First-principles data

Ti2W (P-3m1) / r2SCAN / formation energy 0.0 eV/atom
monoclinic HgWO₄ (C2/c, No. 15) / HSE06 / theoretical least direct gap 4.06 eV
cubic Pd₂AlSi (Fm-3m, No. 225) / PBEsol / formation energy -0.6 eV/atom
hexagonal Cs₂NiP (P-6m2, No. 187) / r2SCAN+rVV10 / formation energy -0.3 eV/atom
CaIrP (P213) / PBEsol / logarithmic mean energy of the phonons that couple 15.6 meV / product of λ and the phonons' mean square energy 159 meV²
rhombohedral Hg₃(SO₄)S₂ (R3m, No. 160) / rev-vdW-DF2 / theoretical band gap 1.9 eV
cubic GeP₂ (Pa-3, No. 205) / r2SCAN / density 4.21 g/cm³ / energy above competing phases 94 meV/atom / cohesive energy 3.47 eV/atom / states at Fermi level 0.21 per eV per atom
hexagonal DyOs₃B₂ (P6/mmm, No. 191) / r2SCAN / volume 13 Å³/atom
monoclinic Zn₂(NH₂)F₃ (P2₁/m, No. 11) / a symmetry test for piezoelectricity / size of the longitudinal piezoelectric coefficient d along c 0.0 pC/N / largest coupling of a longitudinal thickness vibration 0.0 % / largest longitudinal piezoelectric strain coefficient 0.0 pC/N / largest longitudinal piezoelectric stress coefficient 0.00 C/m² / largest transverse coefficient e31,f of a clamped film 0.00 C/m² / largest longitudinal piezoelectric voltage coefficient 0 mV m/N
monoclinic PbLu₂F₈ (C2/m, No. 12) / HSE06 / theoretical band gap 7.4 eV
ε-VO(PO₄) (Cc, No. 9) / r2SCAN / volume 12 Å³/atom; vs expt.: VO(PO4) (Pnma): volume 11.87 Å³/atom (diffraction)
monoclinic KAsS₂ (C2/c, No. 15) / r2SCAN / formation energy -0.8 eV/atom
tetragonal LiCoNiAl₄ (P4/mmm, No. 123) / r2SCAN / formation energy -0.4 eV/atom
hexagonal Li₂MgSi (P6₃/mmc, No. 194) / r2SCAN / highest vibration at Γ, without the longitudinal shift 397 cm⁻¹ / lowest optical vibration 100 cm⁻¹ / root-mean-square frequency of the vibrations 267 cm⁻¹
ScAuSi (P-6m2) / phonons alone in PBEsol, at 300 K / mean free path of electrons at 300 K 36.1 nm
tetragonal IrTeCl (P4₂/mmc, No. 131) / r2SCAN+rVV10 / volume 26 Å³/atom
hexagonal Re₃Pt (P6₃/mmc, No. 194) / PBEsol / phonon-limited resistivity at 300 K 10 μΩ cm
HgZn2Se2Br2 (P-4m2) / r2SCAN+rVV10 / mean electron effective mass 0.20 m_e
La2FeAlO6 (R-3) / r2SCAN+U / volume 12 Å³/atom
triclinic Hf₃HF₁₁ (P1, No. 1) / r2SCAN / volume 12 Å³/atom
BaPbF6 (P-1) / r2SCAN+rVV10 / theoretical band gap 3.4 eV
tetragonal Li₄GaGe₃ (P4/mmm, No. 123) / r2SCAN / volume 15 Å³/atom
tetragonal NaLi₂VO₄ (I-42m, No. 121) / r2SCAN / net magnetic moment 0.0 μB/atom
cubic YbGa₃ (Pm-3m, No. 221) / phonons alone in r2SCAN, at 300 K / mean free path of electrons at 300 K in r2SCAN 11.3 nm